hexagonal Ni3Co [P63/mmc, #194], -1.2% (0001) biaxial strain
functional: r2SCAN
magnetic moment: 1.04 μB per atom
experiment: unstrained Co0.25Ni0.75 (alloy, Fm-3m): saturation moment per atom 0.89 μB

rhombohedral Fe5Co2Ni [R3m, #160]
functional: HISS
magnetic moment: 2.45 μB per atom

orthorhombic MnFePt2Ni4 [Pmm2, #25], (001) in-plane biaxial strain of +1.6%, no out-of-plane cell relaxation
functional: BEEF-vdW
magnetic moment: 1.25 μB per atom

rhombohedral GdOH [R-3m, #166], +1.5% (0001) biaxial strain
functional: HSE06
magnetic moment: 2.33 μB per atom

orthorhombic CrAsSiO [Pmmn, #59], +−+− spin arrangement
functional: PBEsol
magnetic moment: 0.00 μB per atom

C6H18Cr2N12 [R-3]
functional: r2SCAN
magnetic moment: 0.16 μB per atom

L10 iron platinum, 2 GPa
functional: HSE06
magnetic moment: 1.80 μB per atom
experiment: FePt (P4/mmm) at ambient pressure: net moment 1.7 μB/atom

cubic perovskite strontium ferrate(IV) [Pm-3m, #221], (111) in-plane biaxial strain of +2%, no out-of-plane cell relaxation
functional: PBEsol
magnetic moment: 0.69 μB per atom
experiment: unstrained SrFeO3 (Pm-3m): saturation moment per atom 0.7 μB (in a saturating field, 4 K, pulsed-field magnetization along [111])